Computed values

AuBi, (10$\bar{1}$0)-oriented slab, roughly 12 Å in thickness, outermost Bi sites occupied by Pb | DFT-HSE06 | calculated E$_{g}$ 0.0 eV
PbGeI$_{4}$ in C2/m, free-standing 2D crystal, 2 layers thick | DFT-r2SCAN | calculated E$_{g}$ 2.5 eV
wolframite-type scandium orthoniobate(110), d$_{slab}$ = 11.0 Å | DFT-HSE06 | calculated E$_{g}$ 4.5 eV [experimental value: ScNbO4 (P2/c): optical gap = 4.8 eV (from a fit with excitons, not a Tauc plot, at room temperature, by diffuse reflectance, on a powder)]
Ta$_{5}$W$_{3}$ in R32 | DFT-HSE06 | calculated E$_{g}$ 0.0 eV
Ca2HfPbO6 in P21/c | DFT-HSE06 | calculated E$_{g}$ 4.1 eV
Pt$_{3}$Au$_{2}$Cu$_{4}$(100) in C2/m, d$_{slab}$ = 4.0 Å | DFT-r2SCAN | calculated E$_{g}$ 0.0 eV
YAlN2 in P4/mmm | DFT-HSE06 | calculated E$_{g}$ 1.5 eV
HfPdCuIn in F-43m, (110) surface, 11.3 Å film | DFT-HSE06 | calculated E$_{g}$ 0.0 eV
Hf$_{4}$CN in I$\bar{4}$m2 | vdW-DF-cx | calculated E$_{g}$ 0.0 eV
SrGaAlS$_{4}$(100) in P4/nbm, d$_{slab}$ = 11.0 Å | DFT-HSE06 | calculated E$_{g}$ 4.0 eV
Pb$_{3}$Te$_{2}$Br$_{2}$ in P$\bar{1}$ | GW (G0W0@r²SCAN) | calculated E$_{g}$ 1.7 eV
TiAu2 in I4/mmm, (101) surface, 15.8 Å film | HISS | calculated E$_{g}$ 0.0 eV
MnPdTe$_{4}$, (010)-oriented slab, approximately 8 Å in thickness, {11-20}-oriented with respect to the parent hexagonal axes | DFT-HSE06 | calculated E$_{g}$ 0.0 eV
LaPtGa$_{3}$(100) in I4mm, d$_{slab}$ = 10.8 Å | DFT-PBEsol | calculated E$_{g}$ 0.0 eV
Fe4PdNi5 in Pmmm, (110) surface, 4.1 Å film | DFT-HSE06 | calculated E$_{g}$ 0.0 eV
Be3ZnCd2Se3Te3 in P31m | DFT-PBEsol | calculated E$_{g}$ 1.3 eV
Tl$_{2}$HgSiTe$_{4}$ in I$\bar{4}$2m | DFT-HSE06 | calculated E$_{g}$ 0.7 eV
CdHgSnSiP$_{4}$ in Ama2 | DFT-PBEsol | calculated E$_{g}$ 0.0 eV
PtSnV$_{2}$Se$_{8}$ in C2/m, free-standing 2D crystal, 1L nanosheet | DFT (LDA) | calculated E$_{g}$ 0.0 eV
Mg$_{2}$InN in P6$_{3}$/mmc | DFT-HSE06 | calculated E$_{g}$ 0.0 eV
Zr$_{2}$TiZn$_{3}$, (101)-oriented slab, around 12 Å thick, {310} surface in the parent cubic setting | DFT-PBEsol | calculated E$_{g}$ 0.0 eV
Ba$_{2}$HfOS$_{3}$(010) in Immm, d$_{slab}$ = 10.0 Å | HSEsol | calculated E$_{g}$ 2.7 eV
Y$_{3}$Sb$_{2}$S(10$\bar{1}$0) in P$\bar{3}$m1, d$_{slab}$ = 7.2 Å | HSE03 | calculated E$_{g}$ 0.0 eV
YCoGa in P-62m, (10-10) surface, 6.0 Å film | HSE12s | calculated E$_{g}$ 0.0 eV
Sn$_{5}$S$_{6}$Se$_{4}$ in C2/m, free-standing 2D crystal, 1L nanosheet | rVV10 | calculated E$_{g}$ 0.8 eV [experimental value: bulk SnS1.2Se0.8 (alloy, P-3m1): optical gap = 1.71 eV (300 K, piezoreflectance)]
In$_{2}$ZrI$_{6}$ in R$\bar{3}$, free-standing 2D crystal, 1L nanosheet | rVV10 | calculated E$_{g}$ 1.4 eV
Ru2Co3Al5 in P4/mmm, (110) surface, 8.2 Å film | DFT-HSE06 | calculated E$_{g}$ 0.0 eV
Ca$_{3}$Zn(100) in Pnma, d$_{slab}$ = 3.9 Å | DFT-PBEsol | calculated E$_{g}$ 0.0 eV
YRe4Si2 in P42/mnm, (001) surface, 6.2 Å film | DFT-r2SCAN | calculated E$_{g}$ 0.0 eV
YbFe4Ge2 in P42/mnm | HSE03 | calculated E$_{g}$ 0.0 eV
Mg$_{2}$CdZnSe$_{4}$(010) in Cm, d$_{slab}$ = 6.3 Å | DFT-HSE06 | calculated E$_{g}$ 3.2 eV
Li$_{4}$SrAs$_{2}$(11$\bar{2}$0) in R$\bar{3}$m, d$_{slab}$ = 6.6 Å | HISS | calculated E$_{g}$ 1.3 eV